* La-Ag-Cu compound La5Ag4Cu (P4/mmm, No. 123), (101) surface, 14.5 Å thin film: vdW-DF-cx (remark: doubtful: it includes the strain energy of another functional's geometry) surface energy σ 1.25 J m⁻²
* Mg2Pd3Zn4 (C2/m): r2SCAN DOS within ~0.2 eV of EF 0.281 states/eV per atom
* ordered GaP0.2As0.6Sb0.2 (R3m, No. 160): PET-OMat-S (machine-learned potential) formation energy per atom -0.28 eV/atom
* Co-Pt compound CoPt3 (I4/mmm, No. 139): PBEsol C12 230.4 GPa, C13 211.7 GPa, C33 364.5 GPa, C44 129.5 GPa, highest spin moment of any atom 1.924 Bohr magnetons, ν_VRH 0.328; vs observed: CoPt3 (Pm-3m): ordered moment 1.64 μB (for Co, polarized neutron diffraction)
* AgSbF6 (Fm-3m): WC calculated electronic band gap 1.39 eV
* Ba3MgAg2 (P4/mmm), (110) surface, 11.4 Å film: HSE06 calculated electronic band gap 0.00 eV
* Fe2Pd8Al (C2/m): GAM net spin moment 0.74 Bohr magnetons per atom
* ScHCl (R-3m, No. 166), W_Sc, 1 out of 8: PET-OMAD-S (machine-learned potential) (remark: doubtful: it includes the strain energy of another functional's geometry) energy of substitution 4.95 eV
* palladium silicide Pd4Si (P4/nbm, No. 125), (101) surface, 9.1 Å thin film: PET-OMAD-S (machine-learned potential) surface energy σ 1.68 J m⁻²
* Na3CrO4 (I-42m), (100) surface, 5.0 Å film: PBEsol ionisation energy 1.89 eV
* Rh-Ni compound Rh4Ni5, film, in (100) orientation,, roughly 8 Å in thickness, corresponding to a {110} face of the cubic parent: HSE06 calculated electronic band gap 0.00 eV
* ordered ScTe0.25Se0.75 (Pmmm, No. 47), Se_Te (q = 0), vs. pure elements, 32 atoms/cell: PBEsol ΔEf -1.20 eV
* Mg-Hf-Ni-Al compound MgHf2Ni4Al (P-3m1, No. 164), (10-10) surface, 3.6 Å thin film: N12 DOS within ~0.2 eV of EF 0.869 states/eV per atom
* calcium gold phosphide CaAu4P2 (P4_2/mnm, No. 136): PBEsol formation energy per atom -0.34 eV/atom
* ordered CaPd2Sn0.5Si1.5 (P-4m2, No. 115), Ge_Si (5-fold site), 1 out of 12: r2SCAN energy of substitution 0.18 eV
* SnGeSi4 (I-4m2), neutral Ge-on-Sn antisite, 30-atom cell: r2SCAN average displacement of first-nearest-neighbor atoms away from the defect site -0.137 Å, largest displacement magnitude among host-lattice atoms 0.137 Å
* Sr2P (R-3m), (11-20) surface, 6.7 Å film: PBEsol surface energy σ 0.63 J m⁻²
* Sr-Ir-Zn compound SrIrZn2 (R3m, No. 160), Mn_Ir, 1 out of 8: PBEsol energy of substitution 1.53 eV
* Ca5Mg (P-62m), neutral Mg vacancy, 36-atom cell, Ca-rich: r2SCAN ΔEf 1.38 eV
* tungsten titanium oxide WTi3O8 (Pmm2, No. 25), Va_O (q = 0) (site 4 of 6), vs. pure elements, 24 atoms/cell: r2SCAN ΔEf 4.78 eV
* TlMnVBr6 (P312), neutral Br vacancy, 27-atom cell, from the pure elements: MACE-MPA-0 (machine-learned potential) ΔEf 1.67 eV
* PtNiCuAl3 (P3m1), neutral Al vacancy (next to 6 Al, 3 Cu, 2 Ni and 3 Pt), 36-atom cell: r2SCAN+SOC DOS within ~0.4 eV of EF 0.243 states/eV per atom
* Ti4V2C3N3 (P3m1, No. 156): PBEsol C33 545.1 GPa, C44 227.8 GPa, ν_VRH 0.219
* La-Pt-Pd-Ga compound La2Pt4PdGa3 (C222, No. 21), Zn_Ga (8-fold site), 1 out of 9: r2SCAN cell parameter a 5.828 Å, unit-cell parameter b 5.871 Å, c lattice constant 11.33 Å, average bond length at the dopant site (8 nearest neighbors) 2.783 Å, relative change in volume per atom -0.173 %